First-principles data

vdW-DF-cx predicts that the (100) surface of TiSi (Cmmm) (7.3 Å film) (remark: doubtful: it includes the strain energy of another functional's geometry) has a γ_surf of 1.98 J/m².

PET-OMat-S (machine-learned potential) predicts that the (100) surface of Sc4InN5 (C2/m) (13.8 Å film) has a γ_surf of 2.90 J/m².

LDA predicts that neutral oxygen in an interstitial position in MgGeN2 (P3m1) (biaxial ε_∥ = +1.6%, (0001) plane in the ordered lattice's basis, cell size 36 atoms, μ_i at pure-element values) (remark: doubtful: it includes the strain energy of another functional's geometry) has an E_f of -0.83 eV.

revPBE gives the (110) surface plane of L10-ordered GaMn (15.3 Å thick layer) a density of states within about 0.2 eV of the Fermi energy of 0.569 states/eV per atom, a spin polarization near the Fermi level of -24.90 % and a maximum atom-resolved spin moment of 3.311 Bohr magnetons.

PBEsol predicts that the (11-20) surface of wurtzite ZnTe (P63mc) (6.4 Å film) has a theoretical lowest direct bandgap of 2.258 eV. Measurements on ZnTe (P63mc) find an optical gap of 3.13 eV (nanostructure, 1.5 nm, (11-20) face, UV-Vis absorption).

MACE-MPA-0 (machine-learned potential) gives the (11-20) surface plane of SnTaS2 (P63/mmc) (6.6 Å thick layer) a γ_surf of 1.02 J/m².

PBE+D3(BJ) gives a sheet of WSSe (P3m1) (2 layers) a mean nearest-neighbor separation of 2.454 Å, a geometric thickness (center to center of the outermost atoms) of 9.513 Å and an average interlayer distance d of 6.250 Å.

PBEsol predicts that phosphorus incorporated on the oxygen sublattice (next to 2 Cd and 4 Mg) in CdMg2O3 (C2/m) (5.56% P substitution) has a total spin magnetic moment of the cell of 1 Bohr magnetons and a maximum atom-resolved spin moment of 0.236 Bohr magnetons.

PBEsol predicts that cubic CaF2 has a length of lattice vector a of 5.412 Å, a density of 3.271 g/cm^3, a mean nearest-neighbor separation of 2.344 Å and an average distance d_avg from Ca to the 8 nearest atoms of 2.344 Å. As measured, it has a = 5.464 Å (fcc, 298 K) and a density of 3.2 g/cm³ (fluorite, colorless).

HSEsol gives the (11-20) surface plane of rhombohedral GeTe (16.6 Å thick layer) a theoretical electronic band gap of 0.92 eV. In experiments on bulk GeTe (R3m), the optical gap is 0.8 eV (crystalline, approximate absorption edge, probably Burstein-shifted above the true gap).

PET-MAD-S 1.6 (machine-learned potential) predicts that AlGaInScS6 (Cm) has a compression modulus of 35 GPa.

PBEsol predicts that boron incorporated on the silicon sublattice in Ge3Si3N8 (R3) (1-in-6 replacement) has a ΔE_sub of 2.74 eV.

PBE gives the (11-20) surface plane of ZnMgO2 (R3m) (6.5 Å thick layer) a γ_surf of 1.09 J/m².

PBE gives a neutral missing oxygen atom (next to 2 Ti) in SnTi2Pb3O9 (Cmm2) (simulation box of 30 atoms) a theoretical widest DOS gap near the Fermi level E_F of 1.083 eV and a theoretical HOMO-LUMO energy gap ΔE_HL of 0.598 eV.

MACE-MPA-0+D3(BJ) (machine-learned potential) gives Al3InO6 (R3) a V/N of 9.5 A^3/atom.

LDA gives a (110)-cut slab of MgO (roughly 7 angstroms thick) an ionization potential of 4.63 eV.

PET-OMat-S (machine-learned potential) predicts that the (110) surface of fluorite-type LuH2 (Fm-3m) (3.5 Å film) has a γ_surf of 1.11 J/m².

LDA gives In3Al2GaN6 (P31m) an empirical-model Hv of 11.67 GPa, an aggregate compressional wave velocity V_P of 6.751 km s⁻¹, an aggregate shear-wave velocity V_S of 3.594 km s⁻¹ and a θ_D^el of 511.5 K.

SevenNet-l3i5 (machine-learned potential) predicts that the (10-10) surface plane of C14 Laves phase Fe2Nb (P63/mmc) (4.1 Å thick layer) has a γ_surf of 1.98 J/m².

MS2 gives silicon incorporated on the gallium sublattice (site 4 of 6) in Ga6PAs5 (P3m1) (1-in-18 replacement) (remark: doubtful: it includes the strain energy of another functional's geometry) a ΔE_sub of 1.50 eV.

optB88-vdW predicts that the (100) surface plane of t-ZrO2 (3.6 Å thick layer) has a theoretical electronic band gap of 3.50 eV. Experimentally, bulk ZrO2 (tetragonal, P42/nmc) has a band gap of 5.8 eV.

PBEsol gives the (110) surface plane of LaSO (Cmce) (10.7 Å thick layer) a γ_surf of 0.97 J/m².

PBE gives the (100) surface of Hf3WO8 (Cmmm) (3.4 Å film) a γ_surf of 1.66 J/m².

PBE predicts that CoMnBaAs2 (I-4m2) (remark: doubtful) has a length of lattice vector a of 3.982 Å, a c of 13.14 Å, a density of 6.391 g/cm^3, a mean nearest-neighbor separation of 2.605 Å and a smallest interatomic separation of 2.400 Å.